{"formula": "ScCl", "sg": "R-3m", "case": "on the lattice of YCl", "xc": "r2SCAN", "density of states within about 0.2 eV of the Fermi energy [states/eV per atom]": 1.325, "Fermi velocity averaged over the Fermi surface [10⁵ m/s]": 1.349}
{"formula": "V4TaC5", "sg": "I4/mmm", "xc": "LDA", "density of states within about 0.2 eV of the Fermi energy [states/eV per atom]": 0.530}
{"formula": "NiAg", "sg": "Cmmm", "xc": "revPBE", "remark": "doubtful", "density of states within about 0.2 eV of the Fermi energy [states/eV per atom]": 0.987, "spin polarization near the Fermi level [%]": -46.58}
{"formula": "CdI2-type FeBr2", "xc": "r²SCAN+rVV10", "density of states within about 0.2 eV of the Fermi energy [states/eV per atom]": 0.812, "Fermi velocity averaged over the Fermi surface [10⁵ m/s]": 1.586, "spin polarization near the Fermi level [%]": -100, "largest atomic spin magnetic moment [μB]": 3.577, "experimental value": "ordered moment = 4.2 μB (for Fe, 4.2 K)"}
{"formula": "body-centered cubic Mo", "case": "at 4 GPa", "xc": "LDA", "density of states within about 0.2 eV of the Fermi energy [states/eV per atom]": 0.618, "Fermi velocity averaged over the Fermi surface [10⁵ m/s]": 8.155}
{"formula": "Ag3SbAs2Cl2", "sg": "Fmm2", "case": "at 3 GPa", "xc": "SCAN", "remark": "doubtful", "density of states within about 0.2 eV of the Fermi energy [states/eV per atom]": 0.238}
{"formula": "MoReS4", "sg": "P-6m2", "case": "at 8 GPa", "xc": "LAK", "density of states within about 0.2 eV of the Fermi energy [states/eV per atom]": 0.420}
{"formula": "δ-AuSn", "xc": "r2SCAN", "density of states within about 0.2 eV of the Fermi energy [states/eV per atom]": 0.307, "Fermi velocity averaged over the Fermi surface [10⁵ m/s]": 11.85, "VRH shear modulus G [GPa]": 22.87, "E_VRH [GPa]": 63.01, "second-order elastic constant C11 [GPa]": 108.4, "second-order elastic constant C12 [GPa]": 78.65, "experimental value": "Young's modulus = 71 GPa (δ, bulk specimen, resonance)"}
{"formula": "Ag2Cu3NiSn2", "sg": "Pm", "case": "+3% biaxial strain in the (100) plane, other dimensions held", "xc": "WC", "density of states within about 0.2 eV of the Fermi energy [states/eV per atom]": 0.404}
{"formula": "WSiC2", "sg": "I-42d", "xc": "PBE", "density of states within about 0.2 eV of the Fermi energy [states/eV per atom]": 0.630}
{"formula": "zinc-blende GaBi", "sg": "F-43m", "case": "-2% biaxial strain in the (110) plane", "xc": "r2SCAN", "density of states within about 0.2 eV of the Fermi energy [states/eV per atom]": 0.073}
{"formula": "CoNi3", "sg": "Cmmm", "case": "-1% biaxial strain in the (001) plane", "xc": "r2SCAN", "density of states within about 0.2 eV of the Fermi energy [states/eV per atom]": 0.979, "Fermi velocity averaged over the Fermi surface [10⁵ m/s]": 3.108, "spin polarization near the Fermi level [%]": -73.64, "largest atomic spin magnetic moment [μB]": 1.902, "experimental value": "unstrained CoNi3 (alloy, Fm-3m): ordered moment = 1.9 μB (for Co, neutron diffuse scattering)"}
{"formula": "Na2CdPb", "sg": "F-43m", "xc": "PBEsol", "density of states within about 0.2 eV of the Fermi energy [states/eV per atom]": 0.180}
{"formula": "Ag3Cu3Sn2", "sg": "Pmm2", "xc": "TPSS", "density of states within about 0.2 eV of the Fermi energy [states/eV per atom]": 0.253}
{"formula": "RuCoSi4", "sg": "R-3m", "xc": "WC", "density of states within about 0.2 eV of the Fermi energy [states/eV per atom]": 0.328}
{"formula": "CoCuAl3", "sg": "I4mm", "case": "+2% biaxial strain in the (001) plane", "xc": "PBEsol", "density of states within about 0.2 eV of the Fermi energy [states/eV per atom]": 0.395, "mean biaxial stress (tension positive) [GPa]": 2.429}